Computed values

Task: estimate the DFT-r2SCAN result for TaC in P6$_{3}$/mmc (under 10 GPa).
Answer: a-axis length 3.066 Å, lattice constant c 5.296 Å, density 14.86 g/cc, average nearest-neighbor distance 2.211 Å and average nearest-neighbor distance at the 6-coordinate Ta site 2.211 Å
Measurements on TaC (Fm-3m) at ambient pressure find a density of 14.3 g/cm³ (298 K).

Q: What does DFT-PBE give for ScPb$_{2}$TaO$_{6}$ in P4/mmm?
A: The theoretical bandgap is 2.09 eV.

Q: What does DFT-r2SCAN give for zinc-blende AlN?
A: The average volume per atom is 10.4 Å³ per atom.
Measurements on AlN (P63mc) find a volume of 10.43 Å³/atom (diffraction).

Q: What does DFT-r2SCAN give for RbNa$_{2}$FeF$_{5}$ in P4/mbm?
A: The maximum atom-resolved spin moment is 3.680 Bohr magnetons.

Task: estimate the DFT-PBE result for Ag$_{4}$AlVO$_{6}$ in F222 (+2% axial strain in the [010] direction).
Answer: elastic strain energy 0.671 meV atom⁻¹ and σ (uniaxial, tension positive) 1.062 GPa

Task: estimate the DFT-PBE result for a two-dimensional (2D) nanosheet of Pb$_{3}$GeSSe$_{2}$Te (uniaxial Δa/a$_{0}$ = +0.75%, with a the shortest lattice vector).
Answer: resulting in-plane strain in the transverse direction -0.505 %

Task: estimate the DFT (LDA) result for Pb$_{2}$ZrTiO$_{6}$ in P4/mmm.
Answer: theoretical minimum direct band gap 1.611 eV

Q: What does MACE-MPA-0 (machine-learned potential) give for ordered Zr$_{0.25}$Ti$_{0.75}$Si in Pm (under +5.4% shear between [100] and [010])?
A: The elastic strain energy is 11.49 meV atom⁻¹ and the shear stress is 4.344 GPa.

Task: estimate the DFT-PBE result for GaAl$_{2}$P$_{3}$ in Cm.
Answer: average volume per atom 20.9 Å³ per atom

Q: What does MACE-MPA-0 (machine-learned potential) give for Sr2ScTaO6 in P4/mmm?
A: The bulk modulus K is 153 GPa.

Task: estimate the DFT-PBE result for ordered Ge$_{0.5}$Si$_{0.5}$C in R3m.
Answer: average volume per atom 11.9 Å³ per atom

Task: estimate the MACE-MPA-0 (machine-learned potential) result for Al$_{4}$NP$_{2}$As in R3m.
Answer: average volume per atom 18.7 Å³ per atom

Task: estimate the EAM (force field) result for NiCu7 in C2/m (+2.4% biaxial strain in the (001) plane, other dimensions held).
Answer: elastic strain energy 13.88 meV atom⁻¹ and mean in-plane stress σ$_{∥}$ (positive = tensile) 7.591 GPa

Q: What does DFT-PBE give for Li$_{2}$CaGeO$_{4}$ in I$\bar{4}$2m (-1% biaxial strain parallel to (001))?
A: The elastic strain energy is 1.015 meV atom⁻¹ and the mean in-plane stress σ$_{∥}$ (positive = tensile) is -1.327 GPa.

Q: What does DFT-PBE give for Hf$_{2}$P$_{2}$S in P$\bar{3}$m1?
A: The density is 7.793 g/cc, the average nearest-neighbor distance is 2.598 Å, the a-axis length is 3.913 Å, the lattice constant c is 7.246 Å and the average nearest-neighbor distance at the 4-coordinate P site is 2.570 Å.

Q: What does DFT-PBEsol give for W4AlS8 in F-43m?
A: The density is 7.495 g/cc, the average nearest-neighbor distance is 2.320 Å, the a-axis length is 9.665 Å and the average nearest-neighbor distance at the 9-coordinate W site is 2.576 Å.

Task: estimate the DFT-PBE result for NbCoB$_{2}$ in Pnma.
Answer: a-axis length 5.969 Å, b-axis lattice constant 3.158 Å and lattice constant c 8.197 Å
In the lab, it shows a = 6.057, b = 3.127, c = 8.215 Å (diffraction, on the paper's own axes).

Q: What does DFT-PBEsol give for HfIn3N4 in Pm-3m?
A: The DOS near E$_{F}$ (about ±0.2 eV) is 0.258 states/eV per atom, the shear modulus (VRH average) is 67.86 GPa, the aggregate Young's modulus Y (VRH) is 181.1 GPa, the C$_{11}$ is 299.1 GPa, the C$_{12}$ is 123.5 GPa and the C$_{44}$ is 57.08 GPa.

Q: What does DFT-HSE06 give for SbGaN$_{2}$ in P3m1?
A: The theoretical bandgap is 0.56 eV.

Task: estimate the rSCAN result for a two-dimensional (2D) nanosheet of NbW$_{2}$S$_{5}$Se.
Answer: DOS near E$_{F}$ (about ±0.2 eV) 0.345 states/eV per atom

Task: estimate the HSE06@PBE result for Ca$_{2}$WTeO$_{8}$ in I$\bar{4}$.
Answer: theoretical bandgap 4.79 eV

Q: What does PBE+D3(BJ) give for In4TeSe2S in P3m1 (P3m1 order with 12% unlike pairs)?
A: The E$_{form}$ is -0.43 eV atom⁻¹.

Q: What does PET-MAD-S 1.6 (machine-learned potential) give for ZnPb in P-6m2 (on the lattice of CdPb) (remark: without LO-TO splitting)?
A: The ω$_{max}$(Γ) is 69 cm-1.

Task: estimate the DFT-HSE06 result for Ba$_{2}$Si in Fm$\bar{3}$m.
Answer: theoretical minimum direct band gap 0.394 eV

Q: What does DFT-PBE give for fluorite-type AuIn$_{2}$?
A: The bulk modulus K is 58 GPa.

Task: estimate the PET-OMAD-S (machine-learned potential) result for ordered Mg$_{0.25}$Zn$_{0.75}$O in P3m1 (+1.2% biaxial strain parallel to (0001)).
Answer: average volume per atom 12.0 Å³ per atom

Q: What does DFT (LDA) give for PdAuAgIn in F$\bar{4}$3m (+0.75% biaxial strain parallel to (111))?
A: The a-axis length is 6.441 Å, the density is 13.08 g/cc, the average nearest-neighbor distance is 2.761 Å, the shortest Ag–neighbor distance in the first coordination shell is 2.763 Å, the maximum distance from Ag to its first-shell neighbors is 2.797 Å and the strain perpendicular to the (111) plane is -0.569 %.

Task: estimate the DFT-PBE result for Ti$_{2}$Si$_{3}$C$_{5}$ in P3m1 (+2.4% axial strain in the [1$\bar{1}$00] direction).
Answer: average volume per atom 11.7 Å³ per atom

Q: What does DFT-PBE give for Sr2LuIn in Fm-3m?
A: The E$_{form}$ is 0.00 eV atom⁻¹.

Q: What does DFT-PBEsol give for Ag$_{6}$InSn in P4/mmm (uniaxially strained by +2% along [001], zero transverse strain)?
A: The DOS near E$_{F}$ (about ±0.2 eV) is 0.311 states/eV per atom, the elastic strain energy is 2.581 meV atom⁻¹ and the σ (uniaxial, tension positive) is 2.209 GPa.

Q: What does r2SCAN+D3(BJ) give for ordered SnS$_{1.75}$Te$_{0.25}$ in P3m1 (+1.5% biaxial strain parallel to (0001))?
A: The theoretical bandgap is 0.00 eV.

Q: What does PBE+U give for Eu$_{2}$In$_{2}$O$_{2}$S$_{3}$ in C2/m?
A: The a-axis length is 12.76 Å, the b-axis lattice constant is 3.910 Å, the lattice constant c is 9.395 Å and the conventional unit cell angle β is 124.9 degrees.